Simulation summary

At the optPBE-vdW level, Ga4Al4P5As3 (P3m1) shows a mean atomic volume of 22 Å³ per atom.

According to DFT (PBEsol), beta-yttrium pyrosilicate (C2/m) has a mean atomic volume of 13 Å³ per atom. Experiment gives it a volume of 12.91 Å³/atom (100 K, diffraction).

At the r2SCAN+D3(BJ) level, C11H24Cl6Al2Te2 (P-1) shows a mean atomic volume of 13 Å³ per atom.

At the DFT (PBEsol) level, Co4Pt3 (Imm2) shows a mean atomic volume of 13 Å³ per atom.

At the PET-OMAD-S (machine-learned potential) level, Pt4Ag3Sn (I4/mmm) shows a mean atomic volume of 16 Å³ per atom.

According to r2SCAN meta-GGA, PbTm3Ge (Pm-3m) has a mean atomic volume of 31 Å³ per atom.

According to TM, MgBeGe2P4 (I-4) has a mean atomic volume of 19 Å³ per atom.

According to DFT (PBEsol), Pt2Co4Fe2Mn (P3m1) has a mean atomic volume of 12 Å³ per atom.

At the r2SCAN meta-GGA level, GaSc2N3 (Cmcm) (Cmcm order with 22% unlike pairs) shows a mean atomic volume of 13 Å³ per atom.

At the DFT (PBEsol) level, Ni4SiGe3 (Pm) shows a mean atomic volume of 13 Å³ per atom.

According to r2SCAN+D3(BJ), In5GaSe6 (Cm) (+2% biaxial strain in the (001) plane) has a mean atomic volume of 29 Å³ per atom.

At the r2SCAN+D3(BJ) level, AlInSe3 (Cmc21) (ε_biax = +3% in the (010) plane) shows a mean atomic volume of 27 Å³ per atom.

At the PET-OMAD-S (machine-learned potential) level, AgBiTe2 (silver bismuth telluride) (R-3m) (starting from the P-3m1 structure) shows a mean atomic volume of 28 Å³ per atom. When AgBiTe2 (P-3m1) is measured, the volume is 29.89 Å³/atom (diffraction).

At the PET-OMat-S (machine-learned potential) level, SiN2 (Pa-3) shows a mean atomic volume of 7 Å³ per atom.

At the HSE06 hybrid DFT level, TiHf2O5 (Cmc21) shows a mean atomic volume of 14 Å³ per atom.

At the MACE-MPA-0 (machine-learned potential) level, Ni9GdMg2 (R-3m) shows a mean atomic volume of 13 Å³ per atom.

According to r2SCAN+rVV10, C28H22O2S4 (P21/c) (at 1.5 GPa) (remark: doubtful: the cell isn't fully relaxed) has a mean atomic volume of 10 Å³ per atom. When C28H22O2S4 (P21/c) at ambient pressure is measured, the volume is 10.96 Å³/atom (173 K, diffraction).

At the r2SCAN meta-GGA level, BiInAg4 (F-43m) shows a mean atomic volume of 21 Å³ per atom.

According to SevenNet-l3i5 (machine-learned potential), Zr2NbGe2 (P4/mbm) has a mean atomic volume of 19 Å³ per atom.

At the DFT (PBEsol) level, CrPd3 (I4/mmm) (-2.4% biaxial strain in the (001) plane) shows a mean atomic volume of 14 Å³ per atom.

According to rev-vdW-DF2, 3R-NbS2 (R3m) (+2% uniaxial strain along [11-20]) has a mean atomic volume of 19 Å³ per atom.

According to PET-OMat-S (machine-learned potential), CdSrF4 (Cmcm) has a mean atomic volume of 18 Å³ per atom.

According to PET-OMat-S (machine-learned potential), RhMo (P4/mmm) (ε_biax = -1.6% in the (001) plane) has a mean atomic volume of 14 Å³ per atom.

According to SevenNet-l3i5+D3(BJ) (machine-learned potential), InMg2SbN4 (Pmn21) has a mean atomic volume of 14 Å³ per atom.